{"formula": "Mg2Pd", "sg": "Fd-3m", "xc": "DFT (r2SCAN)", "width of the photon-energy range with indefinite permittivity [eV]": 0.00, "minimum plasma energy over polarizations [eV]": 4.45, "intermediate-to-maximum principal plasma frequency ratio": 1, "633 nm reflectivity contrast between light polarizations [points]": 0}
{"formula": "MnP-type PdGe", "sg": "Pnma", "xc": "DFT (r2SCAN)", "mean atomic volume [A^3/atom]": 16.1, "measured": "volume = 15.75 Å³/atom (diffraction)"}
{"formula": "Sr2CuGeSi2", "sg": "Fmmm", "xc": "r²SCAN+rVV10", "shear modulus μ [GPa]": 53, "elastic modulus [GPa]": 125}
{"formula": "CaAg10Zn2", "sg": "Fmmm", "xc": "r²SCAN with the coupling to phonons", "γ (r2SCAN, with SOC correction if any) [mJ/(mol K²)]": 11.72}